Computed values

Calculations on monoclinic ordered Ge0.75Si0.25 [P2_1/m, monoclinic] (+1% biaxial strain in the (001) plane) with LDA+SOC yield a theoretical VBM–CBM gap of 0.00 eV.
With HSE06, we obtain for tetragonal CaMnAsH [P4/nmm, tetragonal] (at 5 GPa) a theoretical VBM–CBM gap of 0.00 eV.
With PBEsol+SOC, we obtain for perovskite CsCaH3 [Pm-3m] a theoretical VBM–CBM gap of 2.89 eV.
With PBEsol, we obtain for Cs4ZnCdSb2H2 [Pm] a theoretical VBM–CBM gap of 1.27 eV.
With HSE06, we obtain for hexagonal LuFeSi [P-62m, hexagonal] (remark: doubtful: the cell isn't fully relaxed) a theoretical VBM–CBM gap of 0.00 eV.
Calculations on MgZnO2 [P3m1] (+3% uniaxial strain along [11-20]) with r2SCAN yield a theoretical VBM–CBM gap of 2.23 eV. In the lab, Mg0.5Zn0.5O (alloy) shows a band gap of 4.5 eV (film, metastable solid solution).
With HSE06, we obtain for delafossite YCuO2 [R-3m, rhombohedral] (+3% biaxial strain in the (0001) plane) a theoretical VBM–CBM gap of 3.88 eV. Experiment gives unstrained YCuO2 (phase not stated) an optical gap of 3.5 eV.
With HSE06, we obtain for BeHgPbSe4 [I-4] a theoretical VBM–CBM gap of 0.86 eV.
With HSE06, we obtain for monoclinic Ca2Ag2MnNi7 [Pm, monoclinic] a theoretical VBM–CBM gap of 0.00 eV.
With r2SCAN-L, we obtain for hexagonal Li2NbVTe4 [P-6m2, hexagonal] a theoretical VBM–CBM gap of 0.20 eV.
With HISS, we obtain for FeCo4Pt8 [C2/m] (at 8 GPa) a theoretical VBM–CBM gap of 0.00 eV.
With HSE06, we obtain for hexagonal CrPb2 [P6_222, hexagonal] a theoretical VBM–CBM gap of 0.00 eV.
With HSE06, we obtain for monoclinic CaCoS2O8 [C2/m, monoclinic] (-0.5% uniaxial strain along [100]) a theoretical VBM–CBM gap of 4.98 eV.
With HSE06, we obtain for Ca2Au4GaGe3 [P-4m2] (at 8 GPa) a theoretical VBM–CBM gap of 0.00 eV.
With r2SCAN, we obtain for YNbSe4 [C2/c] (remark: doubtful: the gap is so narrow that the bands may be crossed or inverted) a theoretical VBM–CBM gap of 0.09 eV.
Calculations on monoclinic RuSe4 [C2/m, monoclinic] (+1.5% biaxial strain in the (001) plane) with PBEsol+DMFT yield a theoretical VBM–CBM gap of 0.00 eV.
Calculations on cubic HgO [Pm-3m, cubic] with optPBE-vdW yield a theoretical VBM–CBM gap of 0.00 eV. In the lab, HgO (Pnma) shows a band gap of 1.9 eV (powder).
With HSE06, we obtain for yuanjiangite (AuSn) (-0.75% uniaxial strain along [0001]) a theoretical VBM–CBM gap of 0.00 eV. In experiments on unstrained AuSn (B8_1, P63/mmc), the band gap is 0 eV (a metal, no gap).
With evGW@r2SCAN, we obtain for monoclinic Ba2SrWO6 [C2/m, monoclinic] a theoretical VBM–CBM gap of 5.12 eV.
With evGW0@PBEsol, we obtain for monoclinic PbN3I [P2_1/m, monoclinic] a theoretical VBM–CBM gap of 3.35 eV.
Calculations on hexagonal Hf3Pt2NiAl3 [P-62m, hexagonal] (+2.4% uniaxial strain along [0001], other dimensions held) with MS-PBEl yield a theoretical VBM–CBM gap of 0.00 eV.
With HSEsol, we obtain for orthorhombic In3S [Imm2, orthorhombic] (remark: doubtful: it relaxed to a cell whose proportions differ from the given one's by over 8%) a theoretical VBM–CBM gap of 0.00 eV.
Calculations on rhombohedral Zr4Te3SeH4I4 [R3m, rhombohedral] with rVV10 yield a theoretical VBM–CBM gap of 1.21 eV.
Calculations on rhombohedral Ba2BiTaO6 with vdW-DF-cx yield a theoretical VBM–CBM gap of 2.49 eV. Experiment gives Ba2BiTaO6 (R-3) a band gap of 3.2 eV (film, 40 nm, optical absorption).